Formula	Symmetry	Case	Theory	Result	observed
wurtzite InP	P63mc	-	DFT-r2SCAN	total magnetic moment per atom 0.0 μ_B/atom	-
tetragonal BaAl3Si	No. 107	-	DFT-r2SCAN	mass density 3.64 g/cm^3; E_compound − E_competing phases 48 meV per atom; cohesion energy 3.77 eV/atom; density of states at the Fermi level 0.31 per eV per atom	-
orthorhombic Ti3SiC	No. 63	-	DFT-r2SCAN	modulus of rigidity (G) 114 GPa; Young's modulus E 281 GPa	-
tetragonal LiSr2Nb3O10	No. 119	-	DFT-HSE06	theoretical lowest direct bandgap 3.47 eV; mass density 4.82 g/cm^3; E_compound − E_competing phases 34 meV per atom	-
Ruddlesden-Popper Ba2ZrO4	No. 139	-	DFT-r2SCAN	mean atomic volume 17 Å^3/atom	volume = 17.16 Å³/atom (diffraction)
tetragonal Mg3CdTe4	No. 115	-	DFT-HSE06	total magnetic moment per atom 0.0 μ_B/atom	-
(10-13)-oriented trigonal Ti3MoGa2 surface	No. 164	-	DFT-r2SCAN	work function 4.2 eV	-
(1-10)-oriented triclinic Na13Pb2 surface	No. 2	-	DFT-r2SCAN	surface energy γ 0.3 J m⁻²	-
tetragonal Mg2SnGeP4	No. 82	-	DFT-r2SCAN	total magnetic moment per atom 0.0 μ_B/atom	-
(110)-oriented rutile titanium dioxide surface	-	-	r²SCAN+U+rVV10	surface energy γ 1.1 J m⁻²	TiO2 (rutile, P42/mnm): mean surface energy = 2.2 J/m² (surface enthalpy)
(100)-oriented FeSi-type ruthenium monosilicide surface	-	-	DFT-r2SCAN	surface energy γ 2.3 J m⁻²	-
trigonal HgPdTeO6	No. 163	temperature: 300	Boltzmann equation in PET-MAD, on a structure that the potential relaxed and DFT didn't	mean lattice thermal conductivity κL at 300 K (BTE, machine learning potential) 4.91 W m-1 K-1; maximum directional lattice thermal conductivity κ_lat at T = 300 K (BTE with MLIP force constants) 5.98 W m-1 K-1; MLIP-BTE phonon thermal conductivity at 300 K, minimised over all directions 2.76 W m-1 K-1; ratio of largest to smallest principal lattice thermal conductivity at 300 K from the phonon Boltzmann equation with a machine-learnt potential 2.16; Tr(κL)/3 of the isotope-pure crystal at 300 K from the phonon Boltzmann equation with an ML interatomic potential 4.96 W m-1 K-1; mean relative phonon linewidth at 300 K (BTE, machine-learning potential) 1.30 %	-
Sr2GaTaO6	I4/m	-	DD-r²SCANH with spin-orbit coupling	excess of the smallest direct bandgap over the fundamental bandgap at the DD-r2SCANH level 0.00 eV	-
orthorhombic FeAlF5	No. 71	gap: HSE06, wavelength: 589, thickness: 500	r²SCAN+U with independent particles and HSE06's gap, at long wavelengths	long-wavelength refractive index (IPA) 1.43; zero-frequency birefringence at the independent-particle level 0.002	-
theta-Ni2Si	P63/mmc	(10-13) surface, no spin	DFT-r2SCAN	surface energy γ 2.0 J m⁻²	-
Mn3FeCo4	P4/mmm	-	DFT-r2SCAN	bulk modulus K 205 GPa	-
Ca4As2S	I-42d	-	diffusion Monte Carlo on cohesion (with LDA's fixed nodes, against r²SCAN)	diffusion Monte Carlo correction to the cohesive energy -0.24 eV/atom	-
HfTi3O8	P2/c	-	r²SCAN+U	mass density 5.79 g/cm^3; E_compound − E_competing phases 22 meV per atom	-
tetragonal Mg2CdZn2Te5	No. 119	-	r²SCAN+rVV10	bulk modulus K 44 GPa	-
monoclinic Li4(OH)3Br	No. 11	-	DFT-r2SCAN	mean atomic volume 12 Å^3/atom	volume = 12.19 Å³/atom (diffraction)
cubic Sr6Sn2NF	No. 225	-	r²SCAN+rVV10	mass density 4.72 g/cm^3; E_compound − E_competing phases -46 meV per atom; cohesion energy 3.81 eV/atom	-
hexagonal Mg2Sn (magnesium stannide)	No. 189	-	DFT-r2SCAN	total magnetic moment per atom 0.0 μ_B/atom	-
chalcopyrite BeSnAs2	-	-	DD-RSH-CAM with spin-orbit coupling	theoretical Eg^dir − Eg (DD-RSH-CAM) 0.18 eV	-
B2 LaMg	-	-	DFT-r2SCAN	total magnetic moment per atom 0.0 μ_B/atom	-
(100)-oriented half-Heusler ZrPdPb surface	-	-	DFT-r2SCAN	work function 3.7 eV	-
tetragonal ScNi4As2	No. 136	-	DFT-r2SCAN	mass density 7.75 g/cm^3; E_compound − E_competing phases -19 meV per atom; cohesion energy 4.66 eV/atom; density of states at the Fermi level 0.63 per eV per atom	-
NiPdF6	R-3	-	r²SCAN+U	largest local moment 1.73 μ_B; net magnetization 0.25 T; energetic preference for ferromagnetism over the lowest-lying alternative ordering 1 meV per magnetic atom	saturation moment per atom = 0.177 μB (LiSbF6 type, 4.2 K, magnetization vs 1/H)
(013)-oriented orthorhombic Ti2PdCu2 surface	No. 71	-	DFT-r2SCAN	surface energy γ 2.0 J m⁻²	-
(210)-oriented Heusler LiNi2Ge surface	-	no spin	DFT-r2SCAN	work function 3.9 eV	-
orthorhombic ZrTi2S	No. 63	-	DFT-r2SCAN	bulk modulus K 145 GPa	-
Mg3ZnS4	Pmn21	-	r²SCAN+rVV10	bulk modulus K 65 GPa	-
Y2FeRh3	P63/mmc	(10-10) surface	DFT-r2SCAN	surface energy γ 1.7 J m⁻²	-